{"formula": "zincblende BeSe", "case": "Sb at the Se position, site fraction 1/27", "xc": "SCAN", "largest spin moment on one atom [μB]": 0.211}
{"formula": "CuCo", "sg": "P2/m", "xc": "PBEsol", "formation energy [eV/atom]": 0.14}
{"formula": "InS(010) surface", "sg": "Pnnm", "case": "16.0 Å thick layer", "experiment": "bulk InS (Pnnm): band gap 1.9 eV (single crystal, 300 K, optical measurements)", "xc": "PBEsol+D3", "computed band gap [eV]": 0.00}
{"formula": "ordered Si0.5Ge0.25Sn0.25", "sg": "Pmm2", "case": "In at the Si position (next to 2 Ge and 2 Si), site fraction 1/16", "xc": "PBEsol", "lattice constant a [Å]": 4.078, "lattice constant b [Å]": 4.102, "lattice constant c [Å]": 5.820, "mean distance from the doped site to its 4 nearest neighbours [Å]": 2.589, "change in volume per atom [%]": 1.668}
{"formula": "Nb2C(10-10) surface", "sg": "P-3m1", "case": "5.4 Å thick layer", "xc": "PBEsol", "density of states within about 0.2 eV of the Fermi level [states/eV per atom]": 1.007}
{"formula": "ordered Sn0.4Si0.6C", "sg": "P3m1", "xc": "r²SCAN", "remark": "doubtful: it includes the strain energy of another functional's geometry", "formation energy [eV/atom]": 0.25}
{"formula": "GaAl5As6(10-10) surface", "sg": "P31m", "case": "6.1 Å thick layer", "xc": "PBE", "electron affinity [eV]": 4.50}
{"formula": "MnSiSb2", "sg": "P3m1", "case": "(11-20) surface, 4.0 Å film", "xc": "LDA", "electron affinity [eV]": 4.78}
{"formula": "Ga2NAs(11-20) surface", "sg": "R3m", "case": "7.3 Å thick layer", "xc": "revPBE+D3(BJ)", "remark": "doubtful: it includes the strain energy of another functional's geometry", "surface energy [J/m2]": 0.62}
{"formula": "Sn4TeS3Se4", "sg": "P3m1", "case": "sheet, number of layers: 1", "xc": "r²SCAN", "hole mass (harmonic mean over directions) [m_e]": 0.440}
{"formula": "C", "sg": "R-3m", "case": "sheet, thickness of 2 layers", "experiment": "C (P63/mmc): work function 4.8 eV (film, 7 layers, Kelvin probe force microscopy in ultra-high vacuum)", "xc": "rVV10", "work function [eV]": 4.31}
{"formula": "cubic PtRb2I6", "case": "neutral O at an interstitial site, 36 atoms per supercell", "xc": "PBE", "remark": "doubtful: the moment doesn't fit the electron count, so bands are partly filled on this k-mesh", "net spin moment of the cell [μB]": 1.873, "largest spin moment on one atom [μB]": 1.192}
{"formula": "NiCoGeSi(010) surface", "sg": "Pmc21", "case": "11.6 Å thick layer", "xc": "revPBE", "density of states within about 0.2 eV of the Fermi level [states/eV per atom]": 0.365}
{"formula": "ordered Hf0.75Zr0.25N", "sg": "Pm-3m", "case": "S at the N position (next to 4 Hf and 2 Zr), site fraction 1/16", "xc": "AM05", "remark": "doubtful: it includes the strain energy of another functional's geometry", "substitution energy [eV]": 3.06}
{"formula": "ordered Ge0.5Si0.5C", "sg": "P63mc", "case": "neutral O at an interstitial site, 32-atom cell, chemical potentials of the pure elements", "xc": "PW91", "remark": "doubtful: it includes the strain energy of another functional's geometry", "formation energy [eV]": 1.11}
{"formula": "WMoP2O10", "sg": "P4mm", "xc": "PBE", "remark": "doubtful: the run may have ended in a false, metastable or unconverged electronic or spin state", "largest spin moment on one atom [μB]": 0.000}